Calculated properties

| Crystal | Space group | System | expt. | Functional | Remark | Result |
|---|---|---|---|---|---|---|
| ordered ZnS0.75Te0.25 | Pm | - | - | DFT-PBEsol | - | hole effective mass (harmonic mean over directions) 0.308 m_0; G_VRH 30.16 GPa; Young's modulus E in the Hill approximation 78.89 GPa; polycrystalline Poisson's ratio ν (Hill average) 0.308; aggregate compressional wave velocity VP 4.782 km s⁻¹ |
| silicon(IV) oxide | P6322 | uniaxially strained by -2.4% along [11-20] | unstrained SiO2 (P3121): volume = 12.62 Å³/atom (diffraction) | Vashishta (force field) | - | volume per atom 14.7 Å^3/atom |
| Ti3VS6 | R-3 | - | - | MACE-MPA-0 (machine-learned potential) | - | formation energy -1.33 eV/atom |
| Co2MnAl4 | I4mm | - | - | DFT-HSE06 | not the ground state; doubtful | formation energy 0.22 eV/atom |
| Y3ZrO | Pm-3m | - | - | SevenNet-l3i5 (machine-learned potential) | - | bulk elastic modulus 88 GPa |
| MgPb3Se2Te2 | R3m | - | - | PET-MAD-S 1.6 (machine-learned potential) | - | formation energy -0.73 eV/atom |
| LaInGa | P63/mmc | keeping the LaHgGa lattice | - | DFT-r2SCAN | - | density of states within about 0.2 eV of the Fermi energy 0.565 states/eV per atom |
| Cs2TiWN4 | I-4 | - | - | WC | - | hole effective mass (harmonic mean over directions) 0.532 m_0 |
| AgCuSnTe3 | P21/m | - | - | DFT-PBEsol | - | formation energy -0.09 eV/atom |
| Gd3O2F4 | I4/mmm | - | - | DFT-PBEsol | - | density of states within about 0.2 eV of the Fermi energy 1.578 states/eV per atom; near-EF spin polarization -92.63 %; G_VRH 55.43 GPa; Young's modulus E in the Hill approximation 138.4 GPa; elastic stiffness coefficient c11 150.5 GPa; elastic stiffness coefficient c12 16.74 GPa |
| Ti5Mo4 | P-3m1 | (10-10) biaxial strain, ε = +1.2% | - | MS-B86bl | - | density of states within about 0.2 eV of the Fermi energy 1.161 states/eV per atom |
| ordered Sn0.5Si2.5N4 | F-43m | - | - | DFT-PBEsol | - | bulk elastic modulus 275 GPa |
| Ti5Pt3Ni2Ge5 | C2 | under 15 GPa | - | evGW@r²SCAN | - | computed minimum direct band gap 1.239 eV |
| La2Rh4FeBi3 | P-4m2 | - | - | DFT-r2SCAN | not the ground state | calculated density 10.30 g cm⁻³; nearest-neighbor distance averaged over all atoms 2.799 angstrom; lattice parameter along the a axis 4.491 angstrom; lattice parameter c 10.97 angstrom; average distance from the Bi site to its first coordination shell 2.667 angstrom |
| Al2VCr2N5 | R3m | - | - | DFT-r2SCAN | doubtful | density of states within about 0.2 eV of the Fermi energy 0.133 states/eV per atom; near-EF spin polarization -99.96 %; largest atomic spin magnetic moment 2.839 μB |
| AuAg | Pm-3m | - | - | SCAN | - | computed energy band gap 0.00 eV |